Simulation summary

| Compound | Symmetry | Method | Result | expt. |
|---|---|---|---|---|
| rhombohedral PaLa3Rb3Se8 | #166 | r2SCAN+rVV10 | linear pressure coefficient of Eg -64.9 meV/GPa; calculated band gap volume deformation potential 2.00 eV; calculated aV (lowest direct gap) 1.99 eV; normalized volume derivative of the magnetic moment, (V/M)(dM/dV) 0.10; K 30.8 GPa | - |
| orthorhombic SiS2 | - | r2SCAN+rVV10 | linear pressure coefficient of Eg -174 meV/GPa; calculated band gap volume deformation potential 2.13 eV; calculated aV (lowest direct gap) 1.26 eV; K 12.2 GPa | - |
| tetragonal V4Ag2CaO12 | #125 | r2SCAN | linear pressure coefficient of Eg -59.7 meV/GPa; calculated band gap volume deformation potential 3.90 eV; calculated aV (lowest direct gap) 4.23 eV; K 65.4 GPa | - |
| monoclinic GaGdGe2O7 | #14 | r2SCAN | linear pressure coefficient of Eg 38.4 meV/GPa; calculated band gap volume deformation potential -5.30 eV; calculated aV (lowest direct gap) -4.82 eV; normalized volume derivative of the magnetic moment, (V/M)(dM/dV) 0.01; K 138 GPa | - |
| rhombohedral Mg2CaTeO6 | #146 | r2SCAN | linear pressure coefficient of Eg 41.2 meV/GPa; calculated band gap volume deformation potential -5.53 eV; calculated aV (lowest direct gap) -5.80 eV; K 134 GPa | - |
| tetragonal WInBa2O6 | #139 | r2SCAN+U | linear pressure coefficient of Eg -9.4 meV/GPa; calculated band gap volume deformation potential 1.48 eV; calculated aV (lowest direct gap) 1.48 eV; normalized volume derivative of the magnetic moment, (V/M)(dM/dV) 0.26; K 158 GPa | - |
| pseudowollastonite-type SrGeO3 | C2/c | r2SCAN | linear pressure coefficient of Eg 24.6 meV/GPa; calculated band gap volume deformation potential -1.69 eV; calculated aV (lowest direct gap) -1.48 eV; K 68.5 GPa | SrGeO3 (Pm-3m): bulk modulus 203 GPa (powder, synchrotron X-ray diffraction at 22-55 GPa) |
| hexagonal In3PO4 | #173 | r2SCAN | linear pressure coefficient of Eg -326 meV/GPa; calculated band gap volume deformation potential 5.85 eV; K 18.0 GPa | - |